Computed values

ScAlGe (space group Cmcm, no. 63)
functional: PET-MAD-S 1.6 (machine-learned potential)
volume per atom: 17.9 A^3/atom

BSc3Al3Sb7 (space group R3m, no. 160)
functional: SevenNet-l3i5 (machine-learned potential)
volume per atom: 30.1 A^3/atom

HfPd2In (space group P4/mmm, no. 123), (001) biaxial strain, ε = -0.8%
functional: MS-B86bl
volume per atom: 17.9 A^3/atom

C18H12N2O2 (space group C2, no. 5), at p = 6 GPa
functional: r²SCAN+D3(BJ)
volume per atom: 7.8 A^3/atom

FeCoMn (space group Pnma, no. 62), uniaxial [010] strain of +2%
functional: DFT-PBEsol
volume per atom: 10.1 A^3/atom

YbRuS3 (space group Pnma, no. 62)
functional: DFT-PBEsol
volume per atom: 17.2 A^3/atom

ZrMo2C2 (space group Immm, no. 71)
functional: DFT-HSE06
volume per atom: 13.2 A^3/atom

V3CuN (space group Pm-3m, no. 221)
functional: DFT (LDA)
volume per atom: 11.1 A^3/atom

PdH2 (space group Fm-3m)
functional: DFT-PBEsol
volume per atom: 7.1 A^3/atom

LuMn6Se8 (space group Fm-3m, no. 225)
functional: DFT-r2SCAN
remark: not the ground state
volume per atom: 30.9 A^3/atom

NbMoCo8Al2 (space group P3m1, no. 156)
functional: DFT-PBEsol
volume per atom: 11.7 A^3/atom

Fe3Pt4Cu (space group P4/mmm, no. 123)
functional: SevenNet-l3i5 (machine-learned potential)
volume per atom: 14.0 A^3/atom

GeSb2S4 (space group I-4m2, no. 119)
functional: DFT-PBEsol
volume per atom: 22.4 A^3/atom

MnFe3Co2 (space group Pm)
functional: DFT-r2SCAN
volume per atom: 11.8 A^3/atom

MgP4O8 (space group P-1, no. 2)
functional: r²SCAN+D3(BJ)
volume per atom: 12.6 A^3/atom

C6H4N2O (space group P2_1/c, no. 14), at p = 1 GPa
functional: rVV10
volume per atom: 9.6 A^3/atom
expt.: C6H4N2O (P21/c) at ambient pressure: volume = 10.66 Å³/atom (295 K, diffraction)

CrRuPd6 (space group P4/mmm, no. 123)
functional: DFT-PBEsol
volume per atom: 14.3 A^3/atom

Y3AlO6 (space group R3, no. 146), at p = 9 GPa
functional: DFT-r2SCAN
volume per atom: 11.9 A^3/atom

Rh2Al3 (space group P-3m1, no. 164)
functional: DFT-HSE06
volume per atom: 15.2 A^3/atom

TlCu3Se2 (space group C2/m, no. 12), (001) biaxial strain, ε = +3%
functional: DFT-HSE06
volume per atom: 20.7 A^3/atom

Mn5Ir4 (space group I4/mmm, no. 139), at p = 6 GPa
functional: DFT-PBEsol
remark: not the ground state; doubtful: the run may have ended in a false, metastable or unconverged electronic or spin state
volume per atom: 12.0 A^3/atom

ScNb4Fe5 (space group P4/mmm, no. 123), uniaxial [100] strain of +1.2%
functional: DFT-PBEsol
volume per atom: 14.0 A^3/atom

ordered K0.5Na2.5As (space group Immm, no. 71)
functional: DFT (LDA)
volume per atom: 28.7 A^3/atom

HfTaTeSSe2 (space group Pm, no. 6), (001) biaxial strain, ε = +1.2%
functional: rVV10
volume per atom: 25.1 A^3/atom

CaZrNb2O8 (space group I-4m2, no. 119)
functional: DFT-PBEsol
volume per atom: 13.7 A^3/atom

BaLaN (space group P4/nmm)
functional: SevenNet-0 (machine-learned potential)
remark: doubtful: it relaxed to a cell whose proportions differ from the given one's by over 8%
volume per atom: 34.0 A^3/atom

MgZrFeGe2 (space group C2/m)
functional: MACE-MPA-0 (machine-learned potential)
volume per atom: 16.9 A^3/atom

In2AlAs2Sb (space group P-3m1, no. 164)
functional: DFT-HSE06
volume per atom: 22.9 A^3/atom

NbMoSe4 (space group R3m), at 8 GPa
functional: r²SCAN+D3(BJ)
volume per atom: 18.7 A^3/atom

Ti2BiSb3 (space group Fmm2), +1% biaxial strain in the (001) plane
functional: vdW-DF
volume per atom: 24.8 A^3/atom

Cu4GeSb3 (space group Pm-3m, no. 221)
functional: DFT-r2SCAN
volume per atom: 18.7 A^3/atom

Na3TaF8 (space group C2/c)
functional: DFT (LDA)
volume per atom: 11.5 A^3/atom
expt.: volume = 12.28 Å³/atom (153 K, diffraction)